First-principles data

PET-OMat-S (machine-learned potential) run on Sn2GeSi3N8 (Pm), -1% biaxial strain in the (010) plane finished: energy relative to the unstrained cell = 2.571 meV/atom, mean in-plane stress, positive in tension = -3.405 GPa
rigid-ion Morse (force field) run on SiGeO4 (Cmmm) finished: shear modulus (Hill average) = 150.4 GPa, Young's modulus (Hill average) = 385.7 GPa, Poisson's ratio (Hill average) = 0.282, longitudinal speed of sound in a polycrystal = 9.816 km/s, transverse speed of sound in a polycrystal = 5.409 km/s, elastic Debye temperature = 867.1 K
PET-OMat-S (machine-learned potential) run on PtSn4 (Ccce) finished: volume = 24.8 Å³/atom; vs measured: volume 23.39 Å³/atom (diffraction)
r2SCAN+D3(BJ)-ATM run on Hf3MoN4 (Cmmm) finished: bulk modulus = 291 GPa
DFT (PBE) run on CuSnAl4O8 (C2/m) (remark: doubtful: it includes the strain energy of another functional's geometry) finished: energy of formation = -2.10 eV/atom
PET-OMAD-S (machine-learned potential) run on rutile germania, -4.5% [001] uniaxial strain finished: energy relative to the unstrained cell = 27.14 meV/atom, uniaxial stress, positive in tension = -20.94 GPa
DFT-LDA run on HfZr4CN4 (R-3m), ε_biax = +1% in the (11-20) plane finished: volume = 11.9 Å³/atom
TPSS run on In2S2Te (I41md) finished: volume = 33.3 Å³/atom
PBE+D3(BJ) run on tin (Sn) (Fm-3m) finished: bulk modulus = 51 GPa; vs measured: Sn (I41/amd): bulk modulus 58.2 GPa (cast)
HSE06@PBE run on AlB3N4 (Pmm2), at 1.5 GPa finished: calculated smallest direct gap = 4.210 eV
HSE06@PBE run on CdZn2S3 (P3m1), -3.6% [1-100] uniaxial strain finished: calculated smallest direct gap = 2.314 eV
GFN1-xTB (tight binding) run on Al4P3As (I-42m), +1% biaxial strain in the (001) plane finished: volume = 21.6 Å³/atom
BLYP run on Zr2TiN3 (C2/m), C2/m ordering, 50% unlike pairs finished: density of states within about 0.4 eV of the Fermi level = 0.410 states/eV per atom
DFT (PBEsol) run on niobium oxide phosphate (NbPO5) (P4/nmm), P4/nmm starting geometry finished: volume = 12.1 Å³/atom; vs measured: NbPO5 (P4/n): volume 11.97 Å³/atom (298 K, diffraction)
DFT-LDA run on β-tungsten diphosphide, -2.4% [100] uniaxial strain finished: lattice constant a = 3.058 Å, lattice constant b = 11.13 Å, lattice constant c = 4.970 Å, density = 9.654 g/cm³, mean distance to the nearest neighbour = 2.254 Å, shortest distance from W to its first shell of neighbours = 2.450 Å; vs measured: WP2 (Cmc21): a = 3.168, b = 11.165, c = 4.975 Å (295 K, X-ray diffraction, on the paper's own axes); unstrained WP2 (MoP2 type, Cmc21): density 9.17 g/cm³
r2SCAN0 run on ordered Cd0.5Zn0.5Se0.5Te0.5 (R3m) finished: calculated band gap = 2.41 eV
PBE+U run on Gd2Eu3Al5 (Pmmn) finished: volume = 26.6 Å³/atom
RPBE run on ordered Hf0.5Zr0.5O2 (P-4m2), at 16 GPa finished: calculated smallest direct gap = 4.489 eV
PET-OMAD-S (machine-learned potential) run on Sc2In (P63/mmc), -1.2% biaxial strain in the (10-10) plane finished: volume = 21.9 Å³/atom
DFT (PBE) run on HfTiN (Cmmm), -3% biaxial strain in the (010) plane finished: lattice constant a = 6.825 Å, lattice constant b = 7.678 Å, lattice constant c = 3.057 Å, density = 9.965 g/cm³, mean distance to the nearest neighbour = 2.106 Å, shortest distance from N to its first shell of neighbours = 2.047 Å
MACE-MPA-0 (machine-learned potential) run on Nb2SiC (P4/mmm), ε_biax = +1% in the (001) plane finished: volume = 14.2 Å³/atom
DFT (PBEsol) run on Al5GaWO12 (P1) (remark: doubtful: it includes the strain energy of another functional's geometry) finished: energy of formation = -2.62 eV/atom
r2SCAN meta-GGA run on ordered PtS0.5Se1.5 (P-3m1), P-3m1 ordering, 12% unlike pairs (remark: doubtful: it includes the strain energy of another functional's geometry) finished: energy of formation = -0.41 eV/atom
DFT (PBEsol) run on ordered Zr0.5Ti0.5Te2, two-dimensional structure, +3% in-plane biaxial strain finished: mean distance to the nearest neighbour = 2.800 Å, height between the outermost atoms = 3.505 Å, shortest distance from Te to its first shell of neighbours = 2.781 Å, longest distance from Te to its first shell of neighbours = 2.876 Å
LAK run on α-quartz SiO2 (P3221), +0.5% biaxial strain in the (0001) plane finished: energy relative to the unstrained cell = -0.049 meV/atom, mean in-plane stress, positive in tension = 0.499 GPa
DFT (PBEsol) run on tetragonal tungsten(VI) oxide (P4/ncc), at 8 GPa finished: change in volume = -7.908 %
DFT (PBE) run on In5S5Cl (P21/m), ε_biax = +2.25% in the (001) plane finished: lattice constant a = 9.280 Å, lattice constant b = 4.074 Å, lattice constant c = 14.96 Å, density = 4.530 g/cm³, mean distance to the nearest neighbour = 2.656 Å, shortest distance from S to its first shell of neighbours = 2.535 Å; vs measured: In5S5Cl (P21/m): a = 8.927, b = 3.906, c = 14.951 Å (X-ray diffraction, on the paper's own axes)
DFT (PBE) run on ordered Ge0.25Si0.75 (R3m) finished: lowest optical phonon at the zone centre (negative if imaginary) = 96.69 cm⁻¹
r2SCAN meta-GGA run on B2 ScCd, at 1 GPa finished: elastic constant C44 = 65.97 GPa, Poisson's ratio (Hill average) = 0.292, longitudinal speed of sound in a polycrystal = 4.601 km/s, transverse speed of sound in a polycrystal = 2.495 km/s, elastic Debye temperature = 298.0 K
DFT (PBE) run on Zr3Si3N8 (Pm) finished: density = 4.034 g/cm³, mean distance to the nearest neighbour = 1.833 Å, lattice constant a = 8.209 Å, lattice constant b = 3.176 Å, lattice constant c = 8.315 Å, β of the conventional cell = 116.8 °
DFT (PBEsol) run on spinel Lu2MnS4 finished: volume = 22.2 Å³/atom; vs measured: volume 23.26 Å³/atom (diffraction)
GFN1-xTB (tight binding) run on InB3P4 (P-43m), +2.4% [111] uniaxial strain, lateral dimensions fixed finished: energy relative to the unstrained cell = 4.993 meV/atom, uniaxial stress, positive in tension = 4.240 GPa